DFT results

PBE+D3(BJ) run on Al2SeS in R3m, rhombohedral, nanosheet, thickness of 4 layers (remark: doubtful) finished: IP = 5.45 eV
GGA-PBE run on SrCdGeTe4 in P-42m, (100) surface, 12.6 Å film finished: IP = 5.40 eV
LDA run on MoSSe in P6_3mc, hexagonal, nanosheet, thickness of 2 layers (remark: doubtful) finished: IP = 4.73 eV
LDA run on WMoSSe3 in Pmn2_1, orthorhombic, nanosheet, thickness of 4 layers (remark: doubtful) finished: IP = 4.51 eV
LDA run on CdSn5O6 (cadmium tin oxide) in Pmm2, orthorhombic, nanosheet, layer number N = 1 (remark: doubtful) finished: IP = 5.06 eV
PBE+D3(BJ) run on Sb2Te3 in R-3m, sheet, 1 layer finished: IP = 4.89 eV
GGA-PBE run on HgZnSSe in R3m, rhombohedral, (11-20) surface, 4.1 Å thick film finished: IP = 5.79 eV
HSE06@PBE run on Cd3SSe2 in Imm2, orthorhombic, (0 1 0) surface, 6.4 Å thick film finished: IP = 6.31 eV
PW91 run on Ga6Se5S, sheet (remark: doubtful) finished: IP = 5.99 eV
GGA-PBE run on Ga-Al-Bi compound Ga2AlBi3 in I-4m2, tetragonal, (1 0 0) surface, 4.5 Å thick film finished: IP = 4.45 eV
LDA run on Al2PSb in R3m, rhombohedral, (11-20) surface, 8.3 Å thick film finished: IP = 5.28 eV
GGA-PBE run on InGa2P3 in Imm2, (010) surface, 11.8 Å film finished: IP = 5.30 eV
PBE+D3(BJ) run on As2Se3 in C2/m, monoclinic, nanosheet, layer number N = 1 finished: IP = 5.13 eV
HSE06@PBE run on Ba2PCl in R-3m, rhombohedral, (11-20) surface, 9.2 Å thick film finished: IP = 3.43 eV
PBE+D3(BJ) run on PtSSe in P21/m, sheet, 1 layer finished: IP = 5.88 eV
GGA-PBEsol run on Ge2SiC in P3m1, trigonal, (11-20) surface, 8.8 Å thick film finished: IP = 4.52 eV
LDA run on Ge2SSe in P2_1/m, monoclinic, nanosheet, thickness of 4 layers finished: IP = 5.02 eV; vs experimental value: Ge2SSe (alloy, Pnma): ionisation energy = 5.6 eV (XPS)
GGA-PBE run on BTaO4 in I41/amd, (110) surface, 6.6 Å film finished: IP = 8.06 eV
LDA run on WMoS2Se2 in Cm, monoclinic, nanosheet, layer number N = 1 finished: IP = 5.70 eV
GGA-PBE run on Pb4Se3S, sheet finished: IP = 4.46 eV
HSE06@PBE run on AlGa3As4 (aluminum gallium arsenide) in Cm, monoclinic, (0 1 0) surface, 4.0 Å thick film finished: IP = 5.97 eV
r²SCAN run on CsTlClI in P4mm, tetragonal, (1 1 0) surface, 13.7 Å thick film finished: IP = 5.18 eV
RPBE run on rock-salt ScN in Fm-3m, cubic, (1 1 0) surface, 9.6 Å thick film finished: IP = 3.25 eV
rev-vdW-DF2 run on InGaSe2 in P-3m1, sheet, 1 layer (remark: doubtful) finished: IP = 6.23 eV